DFT results

[r²SCAN] luzonite-type Al0.25Ga0.75As, neutral V_Al, supercell size: 64 atoms: calculated widest gap near the Fermi level = 1.164 eV, calculated gap between filled and empty levels = 0.000 eV [experiment: Al0.25Ga0.75As (alloy, F-43m): band gap 1.81 eV (film, 300 K, direct, reflectivity)]
[WC] HfSSe, neutral Se vacancy in a sheet, 36-atom cell: calculated widest gap near the Fermi level = 0.924 eV, calculated gap between filled and empty levels = 0.000 eV
[GGA-PBEsol] Hf1 O4 Si1 (#216), Ag_Si, 1 in every 4 substituted: net spin moment of the cell = 1 μB, largest spin moment on one atom = 0.156 μB
[GGA-PBE] Nb1 O4 W1 (#65), (010) facet, 10.6-Å-thick slab (remark: doubtful: it includes the strain energy of another functional's geometry): surface energy = 1.15 J/m²
[GLLB-SC] α-GeSe (Pnma), sheet, 2 layers: calculated smallest direct gap = 1.701 eV [experiment: GeSe (Pnma): smallest direct gap 1.52 eV (nanostructure, 4 layers, diffuse reflectance)]
[GGA-PBEsol] ordered Ba0.75Sr0.25F2 (#221): mean electronic relative permittivity = 2.389, long-wavelength refractive index (mean over directions) = 1.546, birefringence (extraordinary less ordinary index) = 0.000
[PET-OMat-S (machine-learned potential)] ordered ZrVGe0.5Si0.5 (#99), neutral Ge_Zr (5-fold site), relative to the pure elements, supercell of 24 atoms: defect formation energy = 3.24 eV
[r²SCAN] SnGeSi6O16 (C2): energy of mixing from GeSi3O8 and SnSi3O8 in the C2 structure = 1.114 meV/atom
[MEAM (force field)] Mn1 Ni2 (#139), (110) facet, 7.5-Å-thick slab: surface energy = 1.82 J/m²
[r²SCAN] N1 O2 Sr1 Ta1 (#12), neutral V_Ta (site 2 of 3), relative to the pure elements, supercell of 40 atoms (remark: doubtful: it includes the strain energy of another functional's geometry): defect formation energy = 15.22 eV
[LDA] diamond-cubic Ge (Fd-3m): density of states within about 0.4 eV of the Fermi level = 0.031 states/eV per atom
[AM05] Co1 Ir2 Pd1 Si8 (#65): density of states within about 0.4 eV of the Fermi level = 0.258 states/eV per atom
[GGA-PBE] Cs2CdHgF6 (Fm-3m), neutral F vacancy, 30-atom cell: mean outward shift of the defect site's first shell of neighbours = -0.018 Å, largest shift of a host atom = 0.310 Å
[LDA] Co2 Ni1 Si6 (#71), (001) facet, 16.8-Å-thick slab: mean distance to the nearest neighbour = 2.280 Å, distance between the film's outermost nuclei = 15.04 Å, shortest distance between two atoms = 2.243 Å
[HSE03] O'3-NaNiO2, (100) facet, 5.0-Å-thick slab (remark: doubtful: this k-mesh is coarse for a metal): ionization potential = 6.90 eV
[MACE-MPA-0 (machine-learned potential)] Co1 Ni3 Pd2 (#38): volume = 12.6 Å³ per atom
[GGA-PBEsol] K2 Mn1 O7 V2 (#113): largest spin moment on one atom = 4.167 μB
[AM05] Fe1 S4 Ti2 (#12), (001) facet, 15.2-Å-thick slab (remark: doubtful): work function = 4.86 eV
[SevenNet-l3i5 (machine-learned potential)] WC-type MoN (#187), (11-20) facet, 5.7-Å-thick slab: surface energy = 1.76 J/m²
[HSEsol] rock-salt YbS, (001) facet, 14.1-Å-thick slab (remark: 4f levels left out): calculated band gap = 2.78 eV [experiment: bulk YbS (Fm-3m): band gap 1.1 eV]
[GGA-PBEsol] C54 TiGe2 (Fddd), (100) surface, 5.0 Å film: mean distance to the nearest neighbour = 2.513 Å, distance between the film's outermost nuclei = 3.452 Å, shortest distance between two atoms = 2.465 Å
[r2SCAN+rVV10+SOC] hexagonal Na3Bi (P63/mmc), (0001) surface, 11.2 Å film (remark: doubtful: it includes the strain energy of another functional's geometry): surface energy = 0.42 J/m²
[LDA] Fe1 Hf1 Ti2 (#123), (110) facet, 6.3-Å-thick slab (remark: doubtful): mean distance to the nearest neighbour = 2.522 Å, distance between the film's outermost nuclei = 4.198 Å, shortest distance between two atoms = 2.383 Å
[GGA-PBEsol] zinc-blende AlP (F-43m), Ga substituting for Al, 1 in 16: lattice constant a = 5.469 Å, mean distance from the doped site to its 4 nearest neighbours = 2.363 Å, change in volume per atom = -0.104 %